Computed values

rhombohedral Hf2TlN [R3m, No. 160] by MACE-MPA-0 (machine-learned potential) -> volume 17.0 Å^3/atom
orthorhombic BaAg2SiO3Se [Cmm2, No. 35] by GGA-PBEsol -> volume 17.5 Å^3/atom
monoclinic La4GeAsTe2 [P2/m, No. 10], (010)-plane biaxial strain: +1% by HSE -> volume 32.5 Å^3/atom
Hg4SnSe2Te3 [R3m] by GGA-PBEsol -> volume 26.0 Å^3/atom
rhombohedral TaNi4 [R-3m, No. 166] by HSE (remark: doubtful) -> volume 13.0 Å^3/atom
FeNi5 [P4/mmm] by GGA-PBEsol -> volume 10.5 Å^3/atom
tetragonal Nb3ZnIn2 [P4/mmm, No. 123], under 9 GPa by GGA-PBEsol -> volume 16.8 Å^3/atom
Hf3Pd2Al3 [P-62m], -2% uniaxial strain along [1-100] by HSE12s -> volume 18.2 Å^3/atom
triclinic C7H11NO5 [P-1, No. 2], uniaxial [010] strain of -1% by r2SCAN+D3(BJ) -> volume 8.5 Å^3/atom [measured: unstrained C7H11NO5 (P-1): volume = 9.05 Å³/atom (295 K, diffraction)]
orthorhombic AlVO4 [Cmcm, No. 63] by HSE -> volume 10.8 Å^3/atom
orthorhombic Mn5FeC2 [Pmn2_1, No. 31] by r²SCAN -> volume 8.9 Å^3/atom
trigonal In3Ag2Co2Sb3 [P3m1, No. 156], uniaxial [1-100] strain of -2.4% by HSE -> volume 21.2 Å^3/atom
C5H7N3O3 [P21/c] by SevenNet-0+D3(BJ) (machine-learned potential) -> volume 9.1 Å^3/atom [measured: volume = 9.69 Å³/atom (200 K, diffraction)]
monoclinic ordered AlP0.125As0.375Sb0.5 [C2, No. 5], uniaxial [010] strain of -0.75% by GGA-PBEsol -> volume 25.5 Å^3/atom
monoclinic ordered In2Al0.5Ga2.5As4Bi [C2, No. 5] by PET-MAD-S 1.6 (machine-learned potential) -> volume 26.8 Å^3/atom
monoclinic In2Al4PSb5 [Cm, No. 8] by MACE-MPA-0 (machine-learned potential) -> volume 30.1 Å^3/atom
trigonal ordered Cd0.5Mg0.5Se0.25Te0.75 [P3m1, No. 156] by SevenNet-l3i5 (machine-learned potential) -> volume 33.6 Å^3/atom
orthorhombic ordered Ga0.5Al0.5As0.25Sb0.75 [Fmm2, No. 42] by GGA-PBEsol -> volume 27.3 Å^3/atom
BaMnO2 [P3121] by SevenNet-0 (machine-learned potential) -> volume 18.6 Å^3/atom
Pt8Zr [I4/mmm] by GFN1-xTB (tight binding) -> volume 18.0 Å^3/atom
Co3PdPt2 [Amm2], spins ferromagnetic by GGA-PBEsol -> volume 12.9 Å^3/atom
BaCoC2O6 [R-3m] by MACE-MPA-0 (machine-learned potential) -> volume 12.8 Å^3/atom
YSc3Pd8Cu4 [Immm], -1.5% uniaxial strain along [001] by PET-OMat-S (machine-learned potential) -> volume 15.9 Å^3/atom
scheelite-type BaMoO4, uniaxial [100] strain of +3% by GGA-PBEsol -> volume 16.4 Å^3/atom [measured: unstrained BaMoO4 (I41/a): volume = 16.67 Å³/atom (298 K, diffraction)]